{"formula": "Ca2BiSbO6", "sg": "No. 146", "case": "neutral Ca-on-Sb antisite defect, 40-atom cell", "xc": "r2SCAN0", "remark": "doubtful", "computed widest band gap in the vicinity of the Fermi level [eV]": 2.134}
{"formula": "BaSrHgSn", "sg": "No. 216", "case": "neutral Ba-on-Hg antisite defect, 32-atom cell", "xc": "r2SCAN+rVV10", "remark": "doubtful: the moment doesn't fit the electron count, so bands are partly filled on this k-mesh", "computed widest band gap in the vicinity of the Fermi level [eV]": 0.363, "computed HOMO-LUMO gap [eV]": 0.000}
{"formula": "HfZrO4", "sg": "No. 109", "xc": "HSE06", "computed widest band gap in the vicinity of the Fermi level [eV]": 5.935, "computed HOMO-LUMO gap [eV]": 5.935}
{"formula": "WMo3S3Se5", "sg": "No. 1", "xc": "r2SCAN0", "computed widest band gap in the vicinity of the Fermi level [eV]": 2.297, "computed HOMO-LUMO gap [eV]": 2.297}
{"formula": "Ga5Al3As4Sb4", "sg": "No. 8", "xc": "HSE06", "computed widest band gap in the vicinity of the Fermi level [eV]": 0.779, "computed HOMO-LUMO gap [eV]": 0.779}
{"formula": "YInAlN3", "sg": "No. 4", "case": "neutral Al-on-Y antisite defect, 36-atom cell", "xc": "HSE06", "computed widest band gap in the vicinity of the Fermi level [eV]": 2.918, "computed HOMO-LUMO gap [eV]": 2.918}
{"formula": "CaH2PbO2Br2", "sg": "No. 8", "case": "I-for-Br substitution (site 2 of 2), 1 in 8", "xc": "HSE06", "computed widest band gap in the vicinity of the Fermi level [eV]": 3.959, "computed HOMO-LUMO gap [eV]": 3.959}
{"formula": "AgCdAlTe3", "sg": "Cm", "case": "Sn substituting for Al, 1 in 6", "xc": "HSE06", "computed widest band gap in the vicinity of the Fermi level [eV]": 0.571}
{"formula": "skippenite (Bi2Se2Te)", "sg": "R-3m", "case": "P substituting for Se, 1 in 14", "xc": "LDA", "computed widest band gap in the vicinity of the Fermi level [eV]": 0.365, "computed HOMO-LUMO gap [eV]": 0.000, "expt.": "undoped Bi2Se2Te (alloy, R-3m): band gap 0.25 eV (ARPES at 10-80 K)"}
{"formula": "La3SO3", "sg": "No. 148", "xc": "r²SCAN", "computed widest band gap in the vicinity of the Fermi level [eV]": 2.831, "computed HOMO-LUMO gap [eV]": 0.427}
{"formula": "CsSrF3", "sg": "P4/mbm", "case": "neutral F vacancy (4-fold site), 40-atom cell", "xc": "r2SCAN+D3(BJ)", "computed widest band gap in the vicinity of the Fermi level [eV]": 5.523, "computed HOMO-LUMO gap [eV]": 1.116}
{"formula": "Al3P2Sb", "sg": "No. 119", "case": "Si-for-Al substitution (next to 2 P and 2 Sb), 1 in 15", "xc": "HSE06", "computed widest band gap in the vicinity of the Fermi level [eV]": 1.403, "computed HOMO-LUMO gap [eV]": 0.000}
{"formula": "Mg3HgS4", "sg": "No. 65", "case": "N-for-S substitution (next to 2 Hg and 4 Mg), 1 in 16", "xc": "HSE06", "computed widest band gap in the vicinity of the Fermi level [eV]": 1.914, "computed HOMO-LUMO gap [eV]": 0.000}
{"formula": "2H-CuAlO2", "sg": "P63/mmc", "case": "Zn substituting for Cu, 1 in 8", "xc": "BEEF-vdW", "computed widest band gap in the vicinity of the Fermi level [eV]": 1.211, "computed HOMO-LUMO gap [eV]": 0.000}
{"formula": "Cs2Pb2STe2", "sg": "No. 12", "case": "neutral Pb monovacancy, 28-atom cell", "xc": "r2SCAN+rVV10", "remark": "doubtful: it relaxed to a cell whose proportions differ from the given one's by over 8%", "computed widest band gap in the vicinity of the Fermi level [eV]": 0.819, "computed HOMO-LUMO gap [eV]": 0.000}
{"formula": "orthorhombic HgO", "case": "Ge-for-Hg substitution, 1 in 16", "xc": "RS-DDH", "computed widest band gap in the vicinity of the Fermi level [eV]": 1.582, "computed HOMO-LUMO gap [eV]": 1.582, "expt.": "undoped HgO (Pnma): band gap 2.2 eV (at an unstated temperature)"}
{"formula": "AgInS2", "sg": "R3m", "case": "Sn substituting for In, 14.3% Sn", "xc": "r2SCAN-L", "computed widest band gap in the vicinity of the Fermi level [eV]": 0.541, "computed HOMO-LUMO gap [eV]": 0.000, "expt.": "undoped AgInS2 (orthorhombic): band gap 1.98 eV (bulk value)"}
{"formula": "Ag2CdSiS3Se", "sg": "No. 8", "case": "As-for-Se substitution, 1 in 4", "xc": "HSE06", "remark": "doubtful", "computed widest band gap in the vicinity of the Fermi level [eV]": 0.900}
{"formula": "Na2HgSnSe4", "sg": "No. 82", "xc": "TM", "computed widest band gap in the vicinity of the Fermi level [eV]": 1.287, "computed HOMO-LUMO gap [eV]": 1.287}
{"formula": "TiSi4C5", "sg": "Imm2", "case": "Ge substituting for C (next to 4 Si), 1 in 25", "xc": "HSE06", "remark": "doubtful: the cell isn't fully relaxed", "computed widest band gap in the vicinity of the Fermi level [eV]": 1.419, "computed HOMO-LUMO gap [eV]": 1.419}
{"formula": "In2Ta2CO7", "sg": "P1", "case": "far pair", "xc": "LC-ωPBE", "remark": "doubtful", "computed widest band gap in the vicinity of the Fermi level [eV]": 6.234}
{"formula": "Sn3PtS4Se4", "sg": "No. 6", "xc": "HSE06+D3(BJ)", "computed widest band gap in the vicinity of the Fermi level [eV]": 1.328, "computed HOMO-LUMO gap [eV]": 1.328}
{"formula": "InGaTe2", "case": "neutral Te-on-Ga antisite defect in a sheet, 36-atom cell", "xc": "LDA", "remark": "doubtful", "computed widest band gap in the vicinity of the Fermi level [eV]": 0.432}
{"formula": "Al4CN2O", "sg": "No. 121", "case": "neutral N monovacancy, 40-atom cell", "xc": "LDA", "computed widest band gap in the vicinity of the Fermi level [eV]": 1.688, "computed HOMO-LUMO gap [eV]": 0.000}